DFT results

## CuInSiSe4 [I-4]
LDA results
CBM effective mass: 0.15 m_0

## CsPS2 [R-3m]
rSCAN results
calculated lowest direct bandgap: 1.615 eV

## ScInSSe [R3m]
SevenNet-0 (machine-learned potential) results
formation energy from the elements: -1.25 eV atom⁻¹

## LiTlZrF6 [P312]
HSE06 results
lowest zone-centre optic mode frequency (negative when imaginary): 43.80 cm^-1

## Lu2Ba3O6 [I4/mmm, tetragonal]
SCAN+rVV10 results
remark: doubtful: it includes the strain energy of another functional's geometry
formation energy from the elements: -3.38 eV atom⁻¹

## In5P2As3 [I-4m2, tetragonal]
PBE0 results
calculated lowest direct bandgap: 1.284 eV
experimental value: In5P2As3 (alloy, F-43m): band gap = 0.79 eV (film, 77 K, photoluminescence)

## Ir3MoTi4 [P4/mmm, tetragonal]
HSE12s results
calculated bandgap energy: 0.00 eV

## CsNa2Bi [Pmmn]
rVV10 results
formation energy from the elements: -0.42 eV atom⁻¹

## CrMoV2 [F-43m, cubic], under biaxial strain of -1.5% in the (001) plane
HSE12s results
volume: 12.8 Å3/atom

## NaRhTe2 [R-3m]
PBEsol0 results
volume: 24.6 Å3/atom

## Sc6ZnGeN8 [P-42m]
PBEsol results
long-wavelength index of refraction (isotropic average): 2.627

## InTi3 [I4/mmm, tetragonal]
LDA results
electronic density of states near the Fermi level (within about 0.2 eV): 0.970 states/eV per atom
mean carrier speed at the Fermi energy: 2.450 10⁵ m/s

## Ag4Ti5ScIn2 [I4/mmm, tetragonal]
HISS results
remark: doubtful
volume: 19.1 Å3/atom

## BiCo2Mn [Immm, orthorhombic]
MACE-MPA-0 (machine-learned potential) results
volume: 14.6 Å3/atom

## AlSiP [P3m1, trigonal]
HSE06 results
calculated bandgap energy: 1.67 eV

## Bi2CrAlO6 [R3]
PBEsol results
formation energy from the elements: -1.88 eV atom⁻¹

## GaAgZn2 [P4/mmm, tetragonal]
PET-OMat-S (machine-learned potential) results
remark: without LO-TO splitting
highest Γ-point phonon frequency: 152 cm^-1

## chalcopyrite magnesium germanium phosphide
PBEsol results
remark: doubtful
static εr: 12.1

## Pt2NiAl3 [R3m], -0.5% biaxial strain in the (11-20) plane
SevenNet-l3i5 (machine-learned potential) results
elastic strain energy: 0.128 meV atom⁻¹
half-trace of the in-plane stress tensor (compression negative): -0.253 GPa

## PdLaGe [I4_1md, tetragonal]
PBEsol results
volume: 22.4 Å3/atom

## LaYPtZn [Amm2]
PET-MAD-S 1.6 (machine-learned potential) results
incompressibility: 65 GPa

## HP-bismuth oxide [P31c, trigonal], under biaxial strain of +1.6% in the (10-10) plane
LDA results
volume: 15.6 Å3/atom
experimental value: unstrained Bi2O3 (P-421c): volume = 16.91 Å³/atom (diffraction)

## Hf3Se2 [I4/mmm]
BEEF-vdW results
formation energy from the elements: -0.90 eV atom⁻¹

## Pt3Ag2Cu [P-3m1], -1% uniaxial strain along [11-20]
r²SCAN results
lowest zone-centre optic mode frequency (negative when imaginary): 31.34 cm^-1

## diiron silicide [P-3m1, trigonal], under biaxial strain of -0.5% in the (0001) plane
PBEsol results
remark: without LO-TO splitting
highest Γ-point phonon frequency: 381 cm^-1

## CdI2-type silicon disulfide
LDA results
calculated lowest direct bandgap: 1.859 eV

## AlInS3 [R3m, rhombohedral], under biaxial strain of +2.25% in the (0001) plane
rev-vdW-DF2 results
elastic strain energy: 8.403 meV atom⁻¹
half-trace of the in-plane stress tensor (compression negative): 2.678 GPa

## InPtRhMn [F-43m, cubic]
HSE06 results
volume: 15.9 Å3/atom

## germanium disulfide [Fdd2, orthorhombic], -0.8% [010] uniaxial strain
PBEsol results
lowest zone-centre optic mode frequency (negative when imaginary): 28.65 cm^-1

## BaSr2Ca3As6 [R32]
r²SCAN results
volume: 29.7 Å3/atom

## GaAl5As5Sb [P3m1]
PBEsol results
G_Hill: 37.08 GPa
Hill Young's modulus EH: 93.93 GPa
single-crystal elastic constant C11: 122.5 GPa
single-crystal elastic constant C12: 42.80 GPa
single-crystal elastic constant C13: 35.03 GPa

## AsSeBr [P3m1, trigonal]
PET-OMat-S+D3(BJ) (machine-learned potential) results
volume: 25.8 Å3/atom